Simulation summary

Formula, Space group, System, experimental value, Theory, Remark, Result
CaF2, Fm-3m, -, "volume = 13.59 Å³/atom (298 K, diffraction)", DFT-PBE, -, volume 14 Å³/atom
Cs2Ni2Cl3I3, Cm, +0.5% uniaxial strain along [001], -, DFT-PBE, -, lattice constant a 13.64 Å; lattice constant b 8.016 Å; lattice constant c 6.445 Å; density 4.116 g/cm³; mean distance to the nearest neighbour 2.776 Å; shortest distance from I to its first shell of neighbours 2.754 Å
Zn2MgO3, Imm2, at p = 15 GPa, -, DFT-r2SCAN, -, electron effective mass 0.28 m_e
NiSe, P63/mmc, on the lattice of NiS, -, DFT-PBEsol, -, density of states within about 0.2 eV of the Fermi level 0.505 states/eV per atom; mean Fermi velocity 4.721 10⁵ m/s; largest spin moment on one atom 0.000 μB; Drude plasma energy (mean over directions) 5.587 eV; Drude plasma energy (in the basal plane) 4.803 eV; Drude plasma energy (along c) 6.892 eV
MnCu3KS4, P-43m, -, -, MACE-MPA-0 (machine-learned potential), -, elastic constant C11 53.01 GPa; elastic constant C12 35.70 GPa; elastic constant C44 -24.26 GPa
Ti3VO6, Pm, +1% uniaxial strain along [010], -, DFT-PBEsol, -, magnetic moment 0.0 μB/atom
cubic ZrSrO3, Pm-3m, +1% (111) biaxial strain, -, WC, -, electron effective mass 0.48 m_e
NbHf3N4, R-3m, -1% (0001) biaxial strain, -, PET-OMAD-S (machine-learned potential), -, volume 11 Å³/atom
CuCo3, P-3m1, -, -, PET-OMat-S (machine-learned potential), -, elastic constant C44 61.57 GPa; Poisson's ratio (Hill average) 0.298; longitudinal speed of sound in a polycrystal 5.439 km/s; transverse speed of sound in a polycrystal 2.920 km/s; elastic Debye temperature 435.8 K
GeSnO3, Amm2, -, -, DFT-PBE, -, volume 14 Å³/atom
Sn2LaKO6, Fm-3m, -, -, PBEsol+D3, -, formation energy -2.2 eV/atom
cubic In2Ge2O7, -, uniaxial [111] strain of +1.2%, unstrained In2Ge2O7 (C2/m): band gap = 4.43 eV, HSE06@PBE, -, calculated smallest direct gap 2.698 eV
Y2MgGeS6, P-6m2, at p = 4 GPa, -, DFT-PBE, -, change in volume -5.798 %
Zn2As3I, C2/c, -, -, DFT-PBE, -, formation energy -0.2 eV/atom
tetragonal Mo5Si3, -, -, volume = 14.17 Å³/atom (diffraction), AM05, -, volume 14 Å³/atom
KNaSbNbO6, F-43m, -, -, DFT-PBE, -, electron effective mass 0.35 m_e
Pt5La, P6/mmm, +1.5% (0001) biaxial strain, "unstrained Pt5La (P6/mmm): a = 5.393, c = 4.381 Å (polycrystal, X-ray diffraction)", DFT-PBEsol, -, lattice constant a 5.464 Å; lattice constant c 4.332 Å; density 16.52 g/cm³; mean distance to the nearest neighbour 2.759 Å; shortest distance from Pt to its first shell of neighbours 2.679 Å; longest distance from Pt to its first shell of neighbours 2.732 Å
PbCsBr2I, P4/mmm, uniaxial [110] strain of -1.6%, -, DFT-PBEsol, -, "energy relative to the unstrained cell 0.647 meV/atom; uniaxial stress, positive in tension -0.282 GPa"
ordered Zr0.5Ti0.5Se2, P2/m, -1.5% (100) biaxial strain, -, PBE+D3(BJ), doubtful, density of states within about 0.2 eV of the Fermi level 0.238 states/eV per atom
WTa, Cmmm, uniaxial [010] strain of -3%, -, DFT-PBEsol, -, calculated band gap 0.0 eV
ZrHf2SiS8, Cm, -, -, DFT-PBE, -, calculated band gap 1.1 eV
Ga2Cu3Ag3, P-6m2, -, -, MACE-MPA-0 (machine-learned potential), -, elastic constant C44 28.42 GPa
Al3Ni2Co2, R-3m, +2.4% (0001) biaxial strain, -, DFT-PBEsol, doubtful, magnetic moment 0.0 μB/atom
WS3, P4/mbm, -, -, DFT-PBEsol, -, density 3.686 g/cm³; mean distance to the nearest neighbour 2.166 Å; lattice constant a 11.55 Å; lattice constant c 3.784 Å; shortest distance from W to another atom 2.122 Å